First-principles data

Q: What does GLLB-SC give for rhombohedral ordered ZnS0.5Se0.5 (R3m)?
A: The computed smallest direct gap is 2.619 eV.

Task: estimate the r2SCAN+rVV10 result for monoclinic C14H24N2NiO15P4 (C2/c) (at p = 1.5 GPa).
Answer: volume 8.7 Å³/atom
Experimentally, C14H24N2NiO15P4 (C2/c) at ambient pressure has a volume of 9.56 Å³/atom (293 K, diffraction).